## AlPo₂Tl [I4/mcm, No. 140]
PET-MAD-S 1.6 (machine-learned potential) results
volume: 35 Å^3/atom

## Al₄SSeSi₂ [I4̄2m, No. 121]
HSE06 results
volume: 23 Å^3/atom

## BiF₃ [P6₃/mmc, No. 194], at 10 GPa
PBEsol results
volume: 12 Å^3/atom
experiment: BiF3 (Fm-3m) at ambient pressure: volume = 12.09 Å³/atom (295 K, diffraction)

## Mg2In3 [R-3m], -1.5% biaxial strain in the (11-20) plane
PBEsol results
volume: 23 Å^3/atom

## Cu₄GaMg₃ [I4/mmm, No. 139]
r2SCAN+SOC results
volume: 14 Å^3/atom

## Ba2La2CuAgO8 [Amm2]
PBEsol results
volume: 14 Å^3/atom

## IrCo5Ni4 [P3m1]
PBEsol results
volume: 11 Å^3/atom

## CoSb₂U [P4/nmm, No. 129]
PET-OMat-S (machine-learned potential) results
remark: not the ground state
volume: 21 Å^3/atom

## BaCa₂FGaO₄ [I4/mcm, No. 140], -1% biaxial strain in the (001) plane
PET-OMat-S (machine-learned potential) results
volume: 14 Å^3/atom

## CaCoIn [Pnma, No. 62], at 0.5 GPa
HSE06 results
volume: 20 Å^3/atom

## PbHgS2 [Amm2], at 4 GPa
r2SCAN+rVV10 results
volume: 22 Å^3/atom

## MoS₅Se₃Sn₃ [Cm, No. 8]
SevenNet-0 (machine-learned potential) results
volume: 25 Å^3/atom